When zinc-blende CuCl is calculated with GFN1-xTB (tight binding), the average volume per atom is 20.9 Å3/atom. When CuCl (F-43m) is measured, the volume is 19.90 Å³/atom (diffraction).
When Cd3Ga2SnO8 [Cm] is calculated with revTPSS, the computed lowest direct bandgap is 0.413 eV.
We ran HSE03 on YSc2In3N6 [C2/m] (+1.5% biaxial strain in the (010) plane, other dimensions held) and found that its computed E_gap is 2.55 eV.
We ran rev-vdW-DF2 on rhombohedral NiPTe3 [R-3] and found that its enthalpy of formation is -0.01 eV atom⁻¹.